Simulation summary

Compound, Symmetry, System, experiment, Theory, Remark, Result
the gas-phase dissociative ionization e⁻ + WOBr4 → WOBr3 + Br⁺ + 2 e⁻, -, -, -, ωB97M-V//ωB97X-D3(BJ), not checked against measurements, thermodynamic threshold energy at 0 K 13.57 eV
C-type Sc2O3, -, S_O, -, HSE, -, "d_min(S–Sc), q = 0 2.32 angstrom; S dopant offset from the lattice site at q = 0 0.30 angstrom"
isolated neutral O–Hf diatomic system, -, "lowest-energy state found, separate α and β spatial orbitals", -, scalar-relativistic r2SCAN, -, ⟨S**2⟩ at r = 0.2 Å 0.00; ⟨S**2⟩ at r = 0.25 Å 0.00; ⟨S**2⟩ at r = 0.3 Å 0.00; ⟨S**2⟩ at r = 0.35 Å 0.00; ⟨S**2⟩ at r = 0.4 Å 2.00; ⟨S**2⟩ at r = 0.45 Å 2.00
amorphous Al2O3 with 7.2 OH per nm², -, "reaction [C4H9O3P]H* + Hf(NMe2)4 → [C4H9O3P]Hf(NMe2)3* + HNMe2 (Hf(NMe2)4 = tetrakis(dimethylamido)hafnium) at a full inhibitor layer of butylphosphonic acid (bound by BuPO3H2 + OH* → PC4H10O3* + H2O; 5.4 per nm²), less one molecule per cell,, 1.11 nm² cell", -, optB88-vdW//r2SCAN+rVV10, not checked against measurements; one patch of a glass that a learned potential made; the reference layer relaxed to a lower form; the slab has a lower form, energy change of reaction from isolated reactants to adsorbed products -2.41 eV; ΔE_rxn (separated reactants → separated products) -2.04 eV
gaseous AsHMe, -, name: hydrido(methyl)arsenic, -, PBE0-D3(BJ)//ωB97X-D3(BJ), -, adiabatic ionization potential 8.56 eV
the reaction Ta(CH3)3Cl* → Ta(CH3)3* + Cl* on N-terminated ε-TaN(10-11), -, -, -, r2SCAN+rVV10//rev-vdW-DF2, this method puts whole depositions too far uphill, "reaction energy relative to isolated adsorbed species, without coadsorbate interactions -0.51 eV"
Zr5Al3, I4/mcm, -, "formation enthalpy -384 kJ/mol, or -0.4975 eV/atom (Knudsen effusion)", optB88-vdW//rev-vdW-DF2, -, ΔHf -0.38 eV per atom
first transition state in the aqueous cleavage of the Si-N bond of Si(NH2)3-NHSiF3 (a cluster model of silicon nitride) by F⁻, -, "3 further explicit waters, etchant at 1 mol/L, associative path; at this point: Si-F forms", -, B3LYP-D4/C-PCM, -, Si–N(leaving group) distance 1.788 angstrom; magnitude of the imaginary frequency ν‡ 132 cm-1; d(Si–F) of the forming bond 2.330 angstrom; entering group–reaction centre–leaving group angle 179 deg
cleavage of the CH3CF2–CF3 bond in gas-phase CF3CF2CH3, -, "parent molecule: 1,1,1,2,2-pentafluoropropane", -, B2GP-PLYP-D3(BJ)//ωB97X-D3(BJ), not checked against measurements, energy required to break the bond at T = 0 K 3.96 eV
monoclinic HfO2, -, "(V_O + Mg_Hf) complex, charge -1, spin 1/2, on the O site with 3 Hf at a mean 2.08 Å, about C1 symmetry, nucleus: Hf with 6 O at 2.04 to 2.23 Å, 3.39 Å from the atom with the most spin", -, DD-PBE0 on HSE06 geometries, -, site spin magnetisation (Voronoi-cell integration) 0.243 electrons
InAs, F-43m, "Sc_In at the ISF on the (111) plane, 0 charge state, referenced to the corresponding site in the bulk", -, r2SCAN (VASP), not checked against measurements, "site energy ΔE in a hexagonal (h) stacking environment, 0.4 Å from the centre of the planar defect towards the cation-terminated face -0.068 eV; relative energy of the site in a hexagonally stacked layer 3.1 Å from the fault centre towards the anion-terminated face -0.048 eV; site energy at 4.0 Å from the fault center toward the cation face (cubic stacking) -0.028 eV; site energy at 11.1 Å from the fault center toward the cation face (cubic stacking) 0.000 eV"
a free-standing (001) film of 6 cation layers cut from polar orthorhombic (Pca21) ZrO2, -, "polar axis c, at -3% biaxial strain, bare, faces named by its polarization as cut", -, r2SCAN+rVV10, "not checked against measurements; the film left that phase as it relaxed, and what it became depends on the search", "distance between cation planes 1 and 2, counting from the positively polarised side 2.671 angstrom; distance between cation planes 2 and 3, counting from the positively polarised side 2.648 angstrom; distance between cation planes 3 and 4, counting from the positively polarised side 2.639 angstrom; distance between cation planes 4 and 5, counting from the positively polarised side 2.647 angstrom; distance between cation planes 5 and 6, counting from the positively polarised side 2.671 angstrom"